## AsAuGe (P3m1)
WC results
calculated electronic band gap: 0.00 eV

## A15 Nb3Si (Pm-3n), +3% (001) biaxial strain, out-of-plane dimension fixed
PBEsol results
calculated electronic band gap: 0.00 eV
experiment: unstrained Nb3Si (Pm-3n): band gap 0 eV (a metal, no gap)

## GaO3Sc (Pcca)
N12-SX results
calculated electronic band gap: 5.65 eV

## Al2As3Ga3N2 (R3m), with the lattice vectors of Ga3Al2N2P3
HSE12s results
calculated electronic band gap: 0.00 eV

## CaPtAl (P4/nmm)
AM05 results
calculated electronic band gap: 0.00 eV

## FeB-type SiTi
MGGAC results
calculated electronic band gap: 0.00 eV
experiment: band gap 0 eV (metallic, no gap)

## Hf2ZrTi3N6 (C2/m), -1.6% uniaxial strain along [100]
HSE06 results
calculated electronic band gap: 0.00 eV

## Nb4Se3S (P-6m2), at 5 GPa
revTPSS results
calculated electronic band gap: 0.00 eV

## La6N2O2S3Se (Cm)
DD-RSH-CAM results
calculated electronic band gap: 3.35 eV

## LaPt3Ga4 (P4/mmm)
LDA results
calculated electronic band gap: 0.00 eV

## SrHe2TiF6 (Fm-3m), on the lattice of CaHe2TiF6
HLE16 results
calculated electronic band gap: 4.89 eV

## AgAu5 (Cmmm), [010] axis strained uniaxially by -0.5%
HSE06 results
calculated electronic band gap: 0.00 eV

## AlInPd2Pt2Ti2 (P-4m2)
HSE06 results
calculated electronic band gap: 0.00 eV

## AlGaPSb (I212121)
HLE17 results
calculated electronic band gap: 1.03 eV

## BaN2Ta (R-3m)
PBEsol+SOC results
calculated electronic band gap: 0.00 eV

## orthorhombic Cd2O4Sn, -1.2% (100) biaxial strain
PBEsol results
calculated electronic band gap: 0.53 eV

## Cu2O6SiSn (Pmm2)
HISS results
remark: not the ground state
calculated electronic band gap: 3.75 eV

## CuHg2BS4 (I-4), +1.5% uniaxial strain along [100], other dimensions held
PBEsol results
calculated electronic band gap: 0.18 eV

## BiClS (P3m1), with the lattice vectors of BiSBr
HSE06+D3 results
calculated electronic band gap: 2.41 eV
experiment: unstrained BiClS (SbSI type, Pnma): band gap 1.89 eV

## Al4CuIr3 (P4/mmm), with the lattice vectors of Co3CuAl4
HSE06 results
calculated electronic band gap: 0.00 eV

## Zn5Se4Te (Imm2)
PBEsol results
calculated electronic band gap: 0.88 eV

## VFeSb (P63/mmc), -1.5% uniaxial strain along [1-100]
HISS results
calculated electronic band gap: 0.00 eV

## chalcopyrite AgGaS2 (I-42d)
HSE06 results
calculated electronic band gap: 2.25 eV
experiment: band gap 2.73 eV

## BAl4As4Sb (I-4m2)
LDA results
calculated electronic band gap: 0.40 eV